* H/Si(001)-(2×1) with one subsurface Sn atom under the active site, reaction H* + H* → H2(g) (recombinative desorption) at neighbouring atoms of two dimers in one row (Si-H and Si-H), 2.36 nm² simulation cell: rev-vdW-DF2//r2SCAN+rVV10 (remark: r2SCAN+rVV10 missed its lab check on barriers; its electronic state is in doubt) barrier height 2.10 eV, ΔE‡_rev (adsorbed products) -0.08 eV
* gas-phase dissociative electron attachment e⁻ + W(NtBu)2(NMe2)2 → W(NtBu)(NMe2)2 + NtBu⁻: B2GP-PLYP-D3(BJ)//ωB97X-D3(BJ) (remark: not checked against measurements) thermochemical threshold Eth(0 K) 5.47 eV
* the reaction Mo(CH2CHCH2)4(g) + (CH3)2NNH2(g) → Mo(s) + 11/3 CH3CHCH2(g) + CH3NCH2(g) + HCN(g): r2SCAN+rVV10//rev-vdW-DF2 (remark: this method missed its lab check, putting depositions too far uphill) ΔE_rxn (electronic) 0.10 eV, Gibbs free energy change at 200 °C for gaseous reactants and products each at 1 bar -3.67 eV, Gibbs free energy change at 300 °C for gaseous reactants and products each at 1 bar -4.39 eV, Gibbs free energy change at 400 °C for gaseous reactants and products each at 1 bar -5.10 eV
* overlayer of HfO2 on (001)-oriented InAs terminated by indium atoms, model's 32 In atoms bonded to four As in the InAs in a stack: PBEsol on HSE06 geometries (remark: atoms' shifts narrowly missed their lab check; one small model of the interface) mean initial-state In 3d binding energy shift relative to the average in the InAs interior 0.00 eV, minimum In 3d binding-energy shift in the initial-state approximation, referenced to the mean line inside the InAs -0.17 eV, max. initial-state In 3d CLS (vs. InAs-interior average) 0.15 eV
* zinc-blende InAs (#216), point defect Sn(As), chemical potentials referenced to the elemental phases: r2SCAN+rVV10 with HSE06 band edges (remark: not checked against measurements) ΔHf (EF = E_VBM + Eg/2) 1.74 eV, ground-state defect charge for EF − EV = Eg/2 0.00 e
* Na2CdPb (#216): RPBE a-axis lattice constant 7.659 Å; vs measured: a = 7.39 Å (diffraction)
* the gas-phase dissociation GaH2(NMe2)⁻ → GaH2⁻ + NMe2: ωB97M-V//ωB97X-D3(BJ) (remark: not checked against measurements; the ion is at best metastable) E_diss at 0 K 2.17 eV
* non-crystalline AlOF, reaction AlH2* + F* + H2(g) → AlH3* + HF(g) at a top Al atom (originally bonded to 4 F and 2 O), reconstructed surface, 1.39 nm² cell: r2SCAN+rVV10 (remark: not checked against measurements; a state may be metastable; one site of one small amorphous model) ligand uptake energy (negative = exothermic) 3.54 eV
* Si-O hydrolysis step in acidic wet etching of SiO2 (modeled by the Si(OSiH3)3-OH cluster) with aqueous H3O⁺, 3 extra explicit H2O, [etchant] = 1 M, associative pathway: ωB97M-V/C-PCM//B3LYP-D4 (remark: this method missed its lab check; probably too high, as the hydronium must stay beside the bond) ΔG‡(25 °C, largest rise from reactants or any earlier minimum) 75.8 kJ mol⁻¹, log10 k (Eyring, per bond, k in s⁻¹, 25 °C, 1 M etchant) -0.5
* the reaction RhO(Cp)* → RhO* + (Cp)* on Rh(111): harmonic transition-state theory on rev-vdW-DF2 (remark: this method missed its lab check on barriers; DFT didn't follow the whole path) decadic logarithm of the forward rate coefficient in s⁻¹ at 200 °C 4.6, decadic logarithm of the forward rate coefficient in s⁻¹ at 300 °C 5.9, decadic logarithm of the forward rate coefficient in s⁻¹ at 400 °C 6.9, log10 of the site-normalized backward rate constant in s⁻¹ at unit coverages, 300 °C 6.9
* zinc-blende SiGe (F-43m), P on Ge's site next to a vacancy of Si, an ordered alloy, in its lowest form at each charge: r²SCAN (remark: not checked against measurements) P_min (q = 0), lowest principal value of the elastic dipole tensor Pij (P > 0 for expansion) -19.9 eV, intermediate principal elastic dipole component, charge 0 (sign convention: positive = expansive) -8.0 eV, elastic dipole tensor, max. principal value (q = 0, > 0 for expansion) 1.6 eV
* Mo5Si3 (I4/mcm), Mo on Si's site paired with one Si vacancy: r²SCAN (remark: not checked against measurements) binding energy of the complex (Si vacancy and Mo on Si's site, positive = bound) 0.06 eV
* gas-phase reaction InH2(OiPr) → InH2 + OiPr: ωB97M-V//PBE0-D3(BJ) (remark: not checked against measurements) bond strength as the dissociation enthalpy at T = 298 K 332.3 kJ mol⁻¹, ΔG (298 K, 1 bar) 284 kJ mol⁻¹, ΔG (500 K, 1 bar) 251 kJ mol⁻¹, ΔG (700 K, 1 bar) 218 kJ mol⁻¹
* theta-Al2O3, point defect F(O), lowest-energy configuration for each charge state: HSE06 (remark: not checked against measurements) formation energy change ΔE_form at the VBM for defect charge -1 and a -1.5% hydrostatic change in cell volume 124 meV, formation energy change ΔE_form at the VBM for defect charge -1 and a +1.5% hydrostatic change in cell volume -125 meV, strain-induced shift in formation energy under +2% in-plane biaxial strain on (001), q = -1, EF = E_VBM -460 meV, formation energy relative to the unstrained crystal at -1% strain under [100] uniaxial stress, charge -1, Fermi energy at the valence band edge 22 meV, formation energy relative to the unstrained crystal at +1% strain under [100] uniaxial stress, charge -1, Fermi energy at the valence band edge -27 meV
* a-InGaZnO4 (low density, 4.75 g/cc), O atom (of a hydroxyl; neighbours Zn at 1.90 Å (which has 4 O), In at 2.15 Å (5 O); H at 0.989 Å; 0.99 Å from the defect) at interstitial H (charge -1; as a hydroxyl; nearest metals Zn at 2.6 Å, In at 2.8 Å, In at 2.8 Å, Zn at 2.9 Å and Zn at 3.1 Å): r2SCAN ΔSCF (remark: a learned potential made the glass; it may ionize in a larger cell; metals trap two of the electrons, and in HSE06 such forms are almost never as stable as charge +1; without the cell's charged background, about 0.2 eV higher per unit of positive charge) O 1s core-level shift (CLS) from the mean O binding energy in the pristine film 0.07 eV
* Pt_3/TiN(100) (clean surface), lowest-energy isomer identified, without surface reaction: PBEsol (remark: the same calculation in r2SCAN+rVV10 missed its lab check; the program warned about an electronic state) average binding energy per atom of the supported cluster, free-atom reference (positive = bound) 5.15 eV
* Si–Si bond breaking by F⁻ attack on Si(SiH3)2(OH)-SiH3 in water (cluster model for Si), 6 extra explicit H2O, [etchant] = 1 M, associative pathway: ωB97M-V/C-PCM//B3LYP-D4 (remark: this method missed its lab check; in ωB97M-V/SMD it lies below a neighboring minimum, so is no barrier from that side) ΔG‡ for H transfer via TS3 measured from the separated reactants at 25 °C 46.6 kJ mol⁻¹
* S-covered Ir(111) at a coverage of 11.8 S atoms/nm², starting from the clean surface, in-plane supercell area: 0.76 nm2: r2SCAN+rVV10 (remark: a rebuilt layer, which a real surface needn't reach; this method missed its lab check on level shifts) Φ 4.97 eV, work function change relative to the unmodified surface -0.68 eV
* vacancy of Se in free-standing monolayer WSe2 (2H) under 2% biaxial compression: HSE06 (remark: such values missed their lab check) charge-state transition level (0/1-) referenced to the VBM 1.79 eV, charge-state transition level (0/1-) under the CBM 0.37 eV, ε(0/-1) − E_vac -3.62 eV
* an isolated pair of neutral B atoms, lowest electronic state found, relative to the separate atoms: scalar-relativistic PBE0 (remark: not checked against measurements) interaction energy ΔE_int at 0.05 Å 5358.1 eV, interaction energy ΔE_int at 0.07 Å 3455.5 eV, interaction energy ΔE_int at 0.1 Å 2107.8 eV, interaction energy ΔE_int at 0.125 Å 1516.3 eV, interaction energy ΔE_int at 0.15 Å 1138.9 eV, interaction energy ΔE_int at 0.2 Å 691.1 eV
* wurtzite Al0.75Sc0.25N with La on 8.33% of the cation sites, (0001) film at +3% biaxial strain, one quasi-random Al32Sc12La4N48 cell, single domain: PBEsol (remark: not checked against measurements) elastic stiffness constant C11 232 GPa, elastic stiffness constant C12 116 GPa, elastic stiffness constant C13 120 GPa, elastic stiffness constant C33 154 GPa, elastic stiffness constant C44 93 GPa
* gas-phase dissociation SiF3(OPh) → SiF2(OPh) + F: ωB97M-V//ωB97X-D3(BJ) (remark: not checked against measurements) D_0 7.04 eV
* ordered Hf0.5Zr0.5O2 (#7), migration of the Al interstitial, an ordered alloy, path: the lowest for long-range travel along one line, charge +3: HSE06 (remark: a rival form or path lies close; not checked against measurements) migration volume (positive if pressure raises the barrier) -2.7 Å³, biaxial strain sensitivity of the activation energy for migration, (001) plane, tension positive 117 meV/%, dE_m/dε (uniaxial stress ∥ [100], tensile ε > 0) 54 meV/%
* wurtzite GaN with 25% Sc on the cation sublattice, (0001) film, -3% epitaxial strain, one Ga36Sc12N48 SQS supercell: r2SCAN+rVV10 (remark: not checked against measurements) ε⊥^S (static, E ⊥ c) 9.91, static dielectric tensor component ε33 at fixed strain 11.34
* bare W(110), inhibitor layer of benzenethiol (bound by PhSH → C6H5* + S* + ½ H2), 1.48 nm² cell, 0.7 molecules per nm²: r2SCAN+rVV10 (remark: the first product reacted further; this form may be reached only by further steps) Φ 4.47 eV
* amorphous Si3N4 with 4.3 NH2 and 4.3 NH per nm², O atom (in C9H10O2Ru; bonded to C, and to Si of the surface) of reacted RuCpEt(CO)2 (inserted into a surface Si-N bond), coverage 0.86 per nm²: PBEsol ΔSCF on r2SCAN+rVV10 geometries (remark: its lab check passed, but had no case like this; one small patch, and a learned potential made the glass; the surface is metastable, as it has a lower form; other products may be lower) O 1s core-electron binding energy (CEBE) from the adsorbate-free substrate's vacuum level on a scale anchored to one measured line 536.04 eV
* the reaction Ru(acac)2(CO)2* → Ru(acac)(CO)2* + acac* on Ru(0001), acac: acetylacetonate: r2SCAN+rVV10//rev-vdW-DF2 (remark: this method puts whole depositions too far uphill) ΔrE for separately adsorbed species -1.67 eV
* CuAl2 (#140), point defect Hf(Al): PBEsol + defect scattering theory (remark: not checked against measurements) Δρ0,avg/c in the dilute limit 10.5 μΩ cm per at.%
* loss of one I atom from adsorbed SiH2I to the surface, forming SiH2* and I*, on Si-terminated MoSi2(112) in the tetragonal phase: RPBE//rev-vdW-DF2 (remark: not checked against measurements) ΔrE for separately adsorbed species -0.40 eV
* monoclinic P21/c ZrO2 doped with 3.12% Ce on the cation sites, fully relaxed Zr31CeO64 supercell, one special quasi-random structure: r2SCAN+rVV10 (remark: not checked against measurements) polycrystalline bulk modulus in the Hill approximation 163 GPa, shear modulus (Voigt–Reuss–Hill average) 91 GPa
* second reaction intermediate of Y-O bond breaking in the wet etching of Y2O3 by aqueous HF2⁻ (cluster model YF2(H2O)-OY(OH)2(H2O)), 3 further explicit waters, etchant at 1 mol/L, a path on which the metal first binds the new group; at this point: with the bond whole and a new group other than water on the metal: ωB97M-V/SMD//B3LYP-D4 Wiberg bond index of the Y–O bond to the leaving group 0.39, IAO charge on the central Y atom 1.42 e, IAO charge q(O) of the leaving atom -0.87 e
* near-interface Si dangling bond with three O neighbours in SiO2/Si(111) (model 2), a-SiO2 side of interface 1, d = 1.2 Å: HSE06 (remark: one site in one model; this method missed its lab check) 29Si isotropic hyperfine interaction at the main spin-bearing atom, charge state 0 -1261.8 MHz